DFT results

| crystal | symmetry | system | expt. | functional | remark | highest zone-center phonon frequency [cm-1] |
|---|---|---|---|---|---|---|
| ordered Ti<sub>0.5</sub>Zr<sub>0.5</sub>O<sub>2</sub> | Cmmm | lattice fixed to that of TiGeO<sub>4</sub> | unstrained Ti0.5Zr0.5O2 (zirconium titanate, Zr/Ti disordered, Pbcn): highest zone-centre phonon = 790 cm⁻¹ (powder, Raman spectroscopy) | PBE | without LO-TO splitting | 933 |
| Al2PSb | P3m1 | - | - | PBE | without LO-TO splitting | 402 |
| TiNb<sub>3</sub>Li<sub>4</sub> intermetallic | Im-3m | (111) plane strained biaxially by -2% | - | MACE-MPA-0 (machine-learned potential) | without LO-TO splitting | 492 |
| rocksalt scandium nitride | - | (001) plane strained biaxially by +1.5% | ScN (Fm-3m): highest zone-centre phonon = 340.7 cm⁻¹ (film, spectroscopic ellipsometry) | LDA | without LO-TO splitting | 344 |